Q: What does DFT-r2SCAN give for quaternary Heusler MnFeCoGe?
A: The highest magnetic moment on any atom is 2.97 μ_B, the magnetization is 1.03 T, the magnitude of the spin polarization at the Fermi level is 81 % and the energetic preference for ferromagnetism over the lowest-lying alternative ordering is 16 meV per magnetic atom.
Experimentally, it has a saturation moment per atom of 1.05 μB (polycrystal, 3 K, vibrating sample magnetometry).

Q: What does DFT-HSE06 give for LiSb5S8 (P-1)?
A: The calculated energy gap including spin-orbit interaction is 1.80 eV.

Task: estimate the r2SCAN+rVV10 result for Zn4InGaO7 (P63/mmc).
Answer: volume 12 Å³ per atom

Task: estimate the DFT-HSE06 result for BaSiSe₃ (Cmc2₁).
Answer: calculated band-gap energy 2.5 eV